Within PET-OMat-S (machine-learned potential), O3-NaCoO2 in R-3m (+1% uniaxial strain along [1-100], other dimensions held) is found to have a strain-induced change in total energy of 0.910 meV/atom and a stress along the uniaxial loading direction (positive for tension) of 3.013 GPa.

Al4ScCa in No. 51 was studied in SevenNet-l3i5 (machine-learned potential), where its Hill shear modulus equals 32.38 GPa, its isotropic Young's modulus in the Voigt–Reuss–Hill (VRH) scheme equals 83.39 GPa, its VRH Poisson's ratio equals 0.288, its polycrystalline longitudinal elastic wave velocity vl equals 6.339 km s⁻¹, its polycrystalline transverse sound velocity equals 3.462 km s⁻¹ and its elastic Debye temperature θD equals 425.1 K.

MgScInAl in Pmmm was studied in hybrid DFT (HSE06) (remark: doubtful: it includes the strain energy of another functional's geometry), where its ΔEf equals -0.4 eV atom⁻¹.

CaCoIn in Pnma (at 1.5 GPa) was studied in hybrid DFT (HSE06), where its density of states within about 0.4 eV of the Fermi energy equals 0.589 states/eV per atom.

Within AM05, Al5Rh2Ti in No. 8 (using the TiNi2Al5 cell parameters) is found to have a density of states within about 0.2 eV of the Fermi energy of 0.532 states/eV per atom.

AlZnCuSe3 in No. 8 was studied in SG4, where its elastic Debye temperature θD equals 279.1 K.

Within TASK, RhV in No. 123 ([100] axis strained uniaxially by +1%) is found to have a density of states within about 0.2 eV of the Fermi energy of 1.017 states/eV per atom and an average vF of 4.624 10⁵ m/s.

Within rVV10, C10H12N2O8S2 in No. 2 (external pressure of 0.5 GPa) is found to have a volume per atom of 10 Å3/atom. In experiments on C10H12N2O8S2 (P-1) at ambient pressure, the volume is 10.53 Å³/atom (diffraction).

Within BEEF-vdW, Nb2PdS6 in No. 12 (+1.2% equibiaxial strain in (010)) is found to have a density of states within about 0.2 eV of the Fermi energy of 0.168 states/eV per atom.

In2Pd2AgNi in No. 156 was studied in DFT (LDA), where its density of states within about 0.2 eV of the Fermi energy equals 0.441 states/eV per atom.

Within rSCAN, La2S2Te in No. 71 (remark: doubtful: it includes the strain energy of another functional's geometry) is found to have a ΔEf of -2.3 eV atom⁻¹.

Within DFT (LDA), Au4FeV in No. 65 (remark: doubtful: it includes the strain energy of another functional's geometry) is found to have a ΔEf of 0.1 eV atom⁻¹.

MoRuS4Cl in No. 129 was studied in rVV10, where its ρ_calc equals 3.593 g cm⁻³, its mean distance to the closest neighbouring atom equals 2.270 Å, its unit-cell edge length a equals 8.056 Å, its lattice parameter c equals 5.137 Å and its mean distance d_avg of the 5 nearest atoms from the Ru site equals 2.360 Å.

Cs2TlBr3 in Immm was studied in DFT (PBEsol) (remark: doubtful), where its average electron effective mass equals 0.64 m₀.

Fe3N2 in No. 167 (120° spin structure) was studied in hybrid DFT (HSE06) (remark: doubtful: it includes the strain energy of another functional's geometry), where its energy referenced to the calculation started from parallel spins equals -187.7 meV per Fe atom.

AlTlAgNaS4 in No. 82 (using the CuAgTlAlS4 cell parameters) was studied in DFT (PBEsol), where its average electron effective mass equals 0.26 m₀.

NiCoFe6 in No. 187 was studied in DFT (PBEsol), where its reflectance at 589 nm equals 74.86 %, its refractive index at 589 nm equals 3.719, its extinction coefficient at 589 nm equals 6.074, its refractive index at 193 nm equals 1.449 and its extinction coefficient at 193 nm equals 2.390.

NiNbSi in No. 74 was studied in SevenNet-0 (machine-learned potential), where its ΔEf equals -0.6 eV atom⁻¹.

Cu4AgPt2Ru in No. 166 (+0.5% equibiaxial strain in (11-20)) was studied in DFT (PBEsol), where its magnetic moment equals 0.2 Bohr magnetons per atom.

PdCo5Fe in No. 160 ([11-20] axis strained uniaxially by -0.8%) was studied in PBEsol+DMFT, where its largest persistent d-electron local moment in the paramagnet equals 1.597 μ_B, its max. instantaneous d moment equals 2.305 μ_B and its quasiparticle mass renormalization equals 2.526.

C8H12N4 in No. 2 was studied in HSE06+D3, where its computed bandgap energy equals 4.8 eV.

Fe2Te in Cmcm was studied in HISS, where its magnetic moment equals 1.9 Bohr magnetons per atom.

PtPdV6 in No. 200 was studied in DFT (r2SCAN), where its density of states within about 0.2 eV of the Fermi energy equals 1.405 states/eV per atom.

Within MS2, Ag2Ba in No. 191 is found to have a volume per atom of 29 Å3/atom. When Ag2Ba (Imma) is measured, the volume is 28.16 Å³/atom (diffraction).